Computed values

| Compound | Space group | System | Functional | Remark | Result | lab value |
|---|---|---|---|---|---|---|
| YTiFe4 | F-43m | - | LDA | doubtful | D(E) averaged from about 0.2 eV below to about 0.2 eV above E_F 1.034 states/eV per atom; spin polarization near the Fermi level 3.78 %; maximum site-projected spin moment 1.589 μ_B | - |
| InAuSb2 | R3m, rhombohedral | - | PBE+D3(BJ) | - | D(E) averaged from about 0.2 eV below to about 0.2 eV above E_F 0.630 states/eV per atom; mean carrier speed at the Fermi energy 6.018 10⁵ m/s; stiffness matrix element C11 58.65 GPa; stiffness matrix element C12 49.71 GPa; stiffness matrix element C13 47.76 GPa; stiffness matrix element C33 56.25 GPa | - |
| CoNi3Ge2Si2 | Pm, monoclinic | +4.5% equibiaxial strain in (001), other strain components zero | PBEsol | - | D(E) averaged from about 0.2 eV below to about 0.2 eV above E_F 0.334 states/eV per atom; strain energy E_s 56.75 meV atom⁻¹; mean in-plane stress (negative in compression) 14.57 GPa | - |
| MoReTe4 | P-6m2, hexagonal | - | vdW-DF-cx | - | D(E) averaged from about 0.2 eV below to about 0.2 eV above E_F 0.647 states/eV per atom; maximum site-projected spin moment 0.090 μ_B | - |
| Mg2AgCd | Fm-3m | +2% uniaxial strain along [111], other dimensions held | PBE+D4 | - | D(E) averaged from about 0.2 eV below to about 0.2 eV above E_F 0.279 states/eV per atom; mean carrier speed at the Fermi energy 12.55 10⁵ m/s | - |
| L10 CoPd | - | ε_biax = -1% in the (001) plane | PBEsol | - | D(E) averaged from about 0.2 eV below to about 0.2 eV above E_F 1.151 states/eV per atom; mean carrier speed at the Fermi energy 3.534 10⁵ m/s; spin polarization near the Fermi level -72.68 %; maximum site-projected spin moment 1.865 μ_B; strain energy E_s 2.398 meV atom⁻¹; mean in-plane stress (negative in compression) -3.162 GPa | unstrained Co0.5Pd0.5 (alloy, Fm-3m): ordered moment = 1.97 μB (for Co, magnetic diffuse neutron scattering) |
| Sr2RuNbO6 | I4/m, tetragonal | -1.5% equibiaxial strain in (001), other strain components zero | PBE | - | D(E) averaged from about 0.2 eV below to about 0.2 eV above E_F 0.328 states/eV per atom; spin polarization near the Fermi level -85.25 %; maximum site-projected spin moment 0.765 μ_B; strain energy E_s 7.646 meV atom⁻¹; mean in-plane stress (negative in compression) -6.165 GPa | - |
| AuBiSe2 | R-3m | - | revTPSS | - | D(E) averaged from about 0.2 eV below to about 0.2 eV above E_F 0.225 states/eV per atom; mean carrier speed at the Fermi energy 6.072 10⁵ m/s | - |
| copper indium diselenide | R3m, rhombohedral | - | r2SCAN+D3(BJ) | - | D(E) averaged from about 0.2 eV below to about 0.2 eV above E_F 0.110 states/eV per atom | - |
| Ta2MoOs | Fm-3m, cubic | +3% equibiaxial strain in (001), other strain components zero | PBEsol | - | D(E) averaged from about 0.2 eV below to about 0.2 eV above E_F 0.284 states/eV per atom; mean carrier speed at the Fermi energy 4.892 10⁵ m/s; strain energy E_s 56.56 meV atom⁻¹; mean in-plane stress (negative in compression) 17.71 GPa | - |
| MgCu2-type ZrFe2 | - | - | r2SCAN | - | D(E) averaged from about 0.2 eV below to about 0.2 eV above E_F 0.529 states/eV per atom; spin polarization near the Fermi level 2.44 %; maximum site-projected spin moment 2.324 μ_B | ordered moment = 2.11 μB (single crystal, for Fe, 4.2 K, polarized and unpolarized neutron diffraction) |
| SnPb3Ge4 | Pmm2, orthorhombic | - | LDA | - | D(E) averaged from about 0.2 eV below to about 0.2 eV above E_F 0.142 states/eV per atom | - |